Computed values

RbNaPdC2 [P3m1]
functional: PET-OMAD-S (machine-learned potential)
stiffness matrix element C11: 31.44 GPa
stiffness matrix element C12: 22.65 GPa
stiffness matrix element C13: 15.69 GPa
stiffness matrix element C33: 279.2 GPa
stiffness matrix element C44: 3.78 GPa

NiRhY2 [No. 123]
functional: PET-OMat-S (machine-learned potential)
lowest zone-center optical phonon frequency (negative if imaginary): 81.47 cm-1

3R-AgInO2
functional: r2SCAN-L
mean atomic volume: 15.0 Å³/atom
lab value: volume = 14.63 Å³/atom (diffraction)

InMo [No. 11]
functional: LDA
DOS near EF (about ±0.2 eV): 0.655 states/eV per atom
Fermi-surface average of vF: 4.547 10⁵ m/s

O3RuSr [No. 140], under uniaxial strain of -1% in the [001] direction
functional: PBEsol
net spin moment: 0.31 μB/atom
lab value: unstrained O3RuSr (GdFeO3-type orthorhombic perovskite, Pnma): saturation moment per atom = 0.32 μB (approximate)

CaLaCoNi [Amm2]
functional: r2SCAN+rVV10
DOS near EF (about ±0.2 eV): 0.639 states/eV per atom
Fermi-surface average of vF: 2.371 10⁵ m/s

GeInTe [No. 166]
functional: rev-vdW-DF2
remark: doubtful: it includes the strain energy of another functional's geometry
formation energy: -0.15 eV per atom

SiH3Br [Cmc21], at 1 GPa
functional: rVV10
lowest zone-center optical phonon frequency (negative if imaginary): 49.33 cm-1

Mg6NiPd4Pt [No. 139]
functional: PBEsol+DMFT
largest screened d-shell local moment in the paramagnetic phase: 0.072 Bohr magnetons
maximum short-time (τ = 0) d-shell moment: 0.874 Bohr magnetons
quasiparticle mass enhancement: 1.085

TaAu [Pmmn]
functional: TPSS
DOS near EF (about ±0.2 eV): 0.479 states/eV per atom
Fermi-surface average of vF: 4.342 10⁵ m/s

AlGaHfTi [No. 47]
functional: WC
DOS near EF (about ±0.2 eV): 0.736 states/eV per atom
Fermi-surface average of vF: 4.325 10⁵ m/s

Fe4PdTa [No. 216]
functional: MACE-MPA-0 (machine-learned potential)
remark: without LO-TO splitting
highest phonon wavenumber at q = 0 (without LO–TO splitting): 250 cm-1

In5N4P [No. 160], under uniaxial strain of -1.5% in the [0001] direction
functional: PBEsol
lowest zone-center optical phonon frequency (negative if imaginary): 35.54 cm-1

C4GeHf2Ti [No. 156]
functional: SCAN+rVV10
calculated lowest direct bandgap: 1.371 eV

HfPtAuCu [I-4m2]
functional: PBEsol
DOS near EF (about ±0.2 eV): 0.559 states/eV per atom
Fermi-surface average of vF: 2.245 10⁵ m/s
modulus of rigidity (Hill average): 46.28 GPa
polycrystalline Young's modulus (Hill): 128.6 GPa
stiffness matrix element C11: 220.5 GPa
stiffness matrix element C12: 172.9 GPa

CaClNSr [No. 166]
functional: WC
effective mass of electrons: 0.58 m_e

TiCu2Ga [F-43m]
functional: SOGGA11
DOS near EF (about ±0.2 eV): 0.558 states/eV per atom
Fermi-surface average of vF: 3.514 10⁵ m/s

Al3As4In2P [No. 119], at p = 2 GPa
functional: r2SCAN
lattice constant a: 4.066 Å
cell length c: 28.77 Å
ρ: 4.478 g/cm³
mean nearest-neighbour distance: 2.459 Å
minimum first-shell distance around In: 2.589 Å
longest In bond length in the first coordination shell: 2.591 Å

AlCu6Zn [No. 187]
functional: HSE06
DOS near EF (about ±0.2 eV): 0.246 states/eV per atom

C3Si2Ta [No. 156], under uniaxial strain of +1% in the [0001] direction
functional: HSEsol
mean atomic volume: 11.5 Å³/atom

FHOZn [No. 160], initial structure: R3m
functional: r2SCAN+D3(BJ)-ATM
static dielectric constant ε0: 6.8

AsGa2In2Sb3 [No. 25]
functional: PBEsol
remark: without LO-TO splitting
highest phonon wavenumber at q = 0 (without LO–TO splitting): 219 cm-1

Bi2As3P3S12 [Pm]
functional: PET-MAD-S 1.6+D3(BJ) (machine-learned potential)
formation energy: -0.22 eV per atom

Cu2GeS3 [No. 157]
functional: PBEsol
mean atomic volume: 18.1 Å³/atom